Simulation summary

Sr2CrO2Cl2 (I4/mmm), on the lattice of Sr2CoO2Cl2
functional: SevenNet-l3i5 (machine-learned potential)
remark: without LO-TO splitting
highest Γ-point phonon frequency: 623 cm-1

Ti3W5 (I-4m2)
functional: r²SCAN
mass density: 13.87 g/cm3
mean nearest-neighbour (NN) spacing: 2.715 Å
lattice constant a: 4.493 Å
c-axis lattice parameter: 12.61 Å
average of the 8 shortest interatomic distances from the Ti site: 2.749 Å

Ni2CeB2C (I4/mmm, #139)
functional: PET-OMat-S (machine-learned potential)
volume per atom: 11 Å^3/atom

GaNaAs (C2/m, #12), applied [001]–[010] shear of +3.38%
functional: rVV10
remark: without LO-TO splitting
highest Γ-point phonon frequency: 243 cm-1

Ni3Ti2 (C2/m, #12)
functional: r²SCAN
min. optical phonon freq. at Γ (imag. as negative): 155.2 cm-1

Zn2NiCu (P4/mmm)
functional: HSEsol
calculated bandgap energy: 0.0 eV

Rh2Ba2Si3Ge3 (C2, #5)
functional: LDA
density of states within about 0.4 eV of the Fermi energy: 0.428 states/eV per atom

Pb2AgLiI6 (R3, #146), at a pressure of 6 GPa
functional: r²SCAN
lattice constant a: 7.481 Å
c-axis lattice parameter: 19.66 Å
mass density: 6.746 g/cm3
mean nearest-neighbour (NN) spacing: 2.867 Å
shortest I nearest-neighbour distance: 2.781 Å
maximum first-shell bond length around iodine: 3.174 Å

NbCuNa2S4 (I-42m, #121)
functional: r²SCAN
calculated bandgap energy: 1.0 eV

InTlK2Cl8 (I-4, #82)
functional: r²SCAN
formation enthalpy: -1.5 eV atom⁻¹

Na2K3RbAs2 (P3m1, #156)
functional: PET-OMat-S (machine-learned potential)
formation enthalpy: -0.4 eV atom⁻¹

CuFeN (P4/nmm, #129), at a pressure of 12 GPa
functional: CHGNet 0.3.0 (machine-learned potential)
volume per atom: 9 Å^3/atom

In4BAs2PSb2 (Cm, #8), (001) in-plane biaxial strain of -1.6%
functional: LDA
energy difference ΔE with respect to the unstrained lattice: 4.608 meV per atom
average in-plane stress (tensile positive): -1.815 GPa

Cd4ZnSTe4 (R3m), -0.5% biaxial strain in the (11-20) plane
functional: r²SCAN
min. optical phonon freq. at Γ (imag. as negative): 21.66 cm-1

half-Heusler CuMgSb (F-43m)
functional: r²SCAN
mass density: 5.882 g/cm3
mean nearest-neighbour (NN) spacing: 2.679 Å
lattice constant a: 6.186 Å
average of the 4 shortest interatomic distances from the Mg site: 2.679 Å
observed: a = 6.15 Å

Nb2ZrHfGe2 (I4mm, #107)
functional: PBEsol
remark: without LO-TO splitting
highest Γ-point phonon frequency: 292 cm-1

Al3P2As (I-4m2, #119), +3% biaxial strain parallel to (001), zero out-of-plane strain
functional: PBEsol
energy difference ΔE with respect to the unstrained lattice: 20.48 meV per atom
average in-plane stress (tensile positive): 4.873 GPa

Ta2NbC2N (Cm)
functional: OFR2
density of states within about 0.4 eV of the Fermi energy: 0.615 states/eV per atom

ZnCoZr (Cmcm, #63)
functional: r2SCAN+rVV10
density of states within about 0.2 eV of the Fermi energy: 0.541 states/eV per atom

ScRhGaAl4 (P4/mmm)
functional: r²SCAN
electrical resistivity at 300 K: 13 uOhm cm

Zn4HfTi (F-43m, #216)
functional: MACE-MPA-0 (machine-learned potential)
bulk elastic modulus: 110 GPa

BiTl2CsF6 (R3, #146)
functional: r²SCAN
min. optical phonon freq. at Γ (imag. as negative): 47.27 cm-1

AgV2 (Fmmm, #69)
functional: HSE06
density of states within about 0.2 eV of the Fermi energy: 0.559 states/eV per atom
⟨v_F⟩: 3.876 10⁵ m/s

HfSrAs2O8 (P-3m1, #164)
functional: r²SCAN
min. optical phonon freq. at Γ (imag. as negative): -60.05 cm-1
mean high-frequency relative permittivity: 3.105
n_∞ (orientational average): 1.762
double refraction (n_e − n_o): -0.007

ScAgSn (P-6m2), on the lattice of ScAgGa
functional: vdW-DF3-opt1
density of states within about 0.2 eV of the Fermi energy: 0.543 states/eV per atom
⟨v_F⟩: 4.778 10⁵ m/s

CsCl-type AlFe
functional: LDA+SOC
magnetic moment per atom: 0.3 Bohr magnetons per atom

NiRhMo2 (Pmmm, #47)
functional: LDA
remark: doubtful: it includes the strain energy of another functional's geometry
formation enthalpy: -0.1 eV atom⁻¹

zinc-blende HgTe, uniaxially strained by -1% along [111]
functional: PBEsol
volume per atom: 34 Å^3/atom
observed: unstrained HgTe (F-43m): volume = 33.70 Å³/atom (diffraction)

TaCo3 (Pmmn)
functional: PBEsol+SOC
density of states within about 0.2 eV of the Fermi energy: 1.157 states/eV per atom
largest on-site spin moment: 1.011 Bohr magnetons
largest absolute orbital contribution to an atom's magnetic moment: 0.063 Bohr magnetons

SnHfSr2O6 (C2/m, #12)
functional: r2SCAN+D3(BJ)-ATM
static ε_r: 21

Mg2ZnCdSn2O8 (Imm2)
functional: PBE0
volume per atom: 12 Å^3/atom

AlGaO3 (R-3, #148)
functional: r²SCAN
lattice constant a: 4.874 Å
c-axis lattice parameter: 13.26 Å
mass density: 5.287 g/cm3
mean nearest-neighbour (NN) spacing: 1.879 Å